DFT results

InNaSe2 (space group R-3m, rhombohedral)
functional: HSE06
formation energy: -0.93 eV per atom

CrOCl (space group Pmmn, orthorhombic)
functional: HSE06
calculated electronic band gap: 3.40 eV
observed: band gap = 2.8 eV

ZnHoCsTe3 (space group Cmcm, orthorhombic)
functional: rVV10
length of lattice vector a: 4.440 angstrom
cell length b: 16.708 angstrom
cell parameter along the c axis: 11.732 angstrom
observed: a = 4.376, b = 16.721, c = 11.582 Å (153 K, X-ray diffraction, on the paper's own axes)

Al6BeO10 (space group P2_1/c, monoclinic)
functional: HSE06
length of lattice vector a: 8.906 angstrom
cell length b: 13.803 angstrom
cell parameter along the c axis: 9.540 angstrom

pyrite-type CoSe2
functional: r2SCAN
length of lattice vector a: 5.886 angstrom
observed: a = 5.859 Å

sulvanite NbCu3Se4 (space group P-43m, cubic)
functional: B3LYP
calculated electronic band gap: 2.66 eV
observed: band gap = 2.13 eV (optical)

hexagonal CrH (space group P6_3/mmc, hexagonal)
functional: r2SCAN+D4
remark: in its own antiferromagnetic order
net spin moment: 0.00 μB/atom

alpha-Fe2O3
functional: LDA
V/N: 8.2 Å3/atom
observed: volume = 10.06 Å³/atom (diffraction)